## BaSrMg4As4 (C2/m)
r²SCAN results
bulk modulus K: 51 GPa

## chalcopyrite CdSnSb2
HSE06 results
remark: doubtful: it includes the strain energy of another functional's geometry
E_f: -0.09 eV atom⁻¹

## BeHgS2 (I-42d)
PET-MAD-S 1.6+D3(BJ) (machine-learned potential) results
volume per atom: 18.9 A^3/atom

## LuMgNO (P4/mmm), +1% isotropic strain within the (110) plane
HSE06 results
calculated bandgap: 2.09 eV

## CuCd2GaTe4 (I-42m)
PET-OMat-S (machine-learned potential) results
volume per atom: 32.1 A^3/atom

## Ti4IrRh (P4/mmm)
vdW-DF2 results
volume per atom: 16.3 A^3/atom

## AgCuF6 (P312), sheared by +1.2% between the [11-20] and [1-100] axes
PBEsol results
remark: without LO-TO splitting
ω_max(Γ): 501 cm⁻¹

## HfIrCu (Cmcm), -1.6% isotropic strain within the (010) plane
PBEsol results
volume per atom: 15.6 A^3/atom

## MoN (P63/mmc), -1.2% isotropic strain within the (11-20) plane
SevenNet-0 (machine-learned potential) results
volume per atom: 10.1 A^3/atom
observed: unstrained MoN (P63mc): volume 10.01 Å³/atom (diffraction)

## NiSnSeS2 (C2/m)
r2SCAN+rVV10 results
remark: without LO-TO splitting
ω_max(Γ): 389 cm⁻¹

## ZrAuAl (F-43m)
LDA results
Hill shear modulus: 60.71 GPa
E_VRH: 158.6 GPa
single-crystal elastic constant C11: 203.6 GPa
single-crystal elastic constant C12: 103.0 GPa
single-crystal elastic constant C44: 68.84 GPa

## KYS2 (P-3m1)
TM results
calculated bandgap: 2.46 eV
observed: KYS2 (R-3m): band gap 4.01 eV (doped, band edge in photoluminescence excitation)

## BaZrAsPO8 (Cm), -2.4% isotropic strain within the (001) plane
DSH results
calculated bandgap: 8.27 eV

## ordered Na0.8Li0.2I (R-3m)
PBEsol results
Debye temperature ΘD from the average sound velocity: 165.8 K

## RuCuAl (P4/nmm)
SevenNet-0 (machine-learned potential) results
bulk modulus K: 182 GPa

## ordered Sn0.25Si0.75 (Pmmn), -0.75% isotropic strain within the (010) plane
GFN1-xTB (tight binding) results
volume per atom: 23.9 A^3/atom